Compound; Symmetry; System; experiment; Method; Remark; Volume [Å³/atom]
Ag2In; Pmm2; -; -; PBE+D3; -; 19.4
trigonal Se; P3221; -; volume 27.26 Å³/atom (diffraction); DFT (PBEsol); doubtful: it relaxed to a cell whose proportions differ from the given one's by over 8%; 24.1
NiCoPd; P3m1; -; -; SevenNet-0 (machine-learned potential); -; 12.6
Mg3Se2Te; P3m1; -1.5% biaxial strain in the (0001) plane; -; DFT (PBEsol); -; 27.9
Ni3Cu3Sn2; R-3m; at 10 GPa; -; PET-OMat-S (machine-learned potential); -; 12.8
Ag1 I2 Tl1; I4/mcm; (001) biaxial strain, ε = -1%; unstrained Ag1 I2 Tl1 (I4/mcm): volume 33.30 Å³/atom (diffraction); SevenNet-0 (machine-learned potential); -; 35.2
α-Zr; -; -; volume 23.28 Å³/atom (diffraction); MACE-MPA-0 (machine-learned potential); -; 23.5
ordered GaTe0.5S0.5; Fmmm; 1.5 GPa; -; r2SCAN meta-GGA; -; 24.3
As1 S1 Sb1 Te2; R3m; -; -; PET-OMat-S+D3(BJ) (machine-learned potential); -; 26.7
C1 Hf1 Nb1 Si1; R3m; -; -; DFT (PBE); -; 15.0
Mn2 P12 W1; C2/c; -; -; DFT (PBE); -; 14.5
C2 Hf1 Si1; P63mc; 2.5 GPa; -; DFT (PBEsol); -; 12.8
rutile SnO2; P42/mnm; -3% uniaxial strain along [001]; unstrained SnO2 (P42/mnm): volume 11.92 Å³/atom (diffraction); rigid-ion Morse (force field); -; 11.8
N8 Pb3 Si3; R3; -; -; PET-MAD-S 1.6 (machine-learned potential); -; 13.0
B1 PbSe; -; (001) biaxial strain, ε = +1%; unstrained PbSe (Fm-3m): volume 28.45 Å³/atom (120 K, diffraction); GFN1-xTB (tight binding); -; 26.5
ordered Sr0.5Ca0.5ZrO3; Imm2; -; -; SevenNet-l3i5+D3(BJ) (machine-learned potential); -; 13.7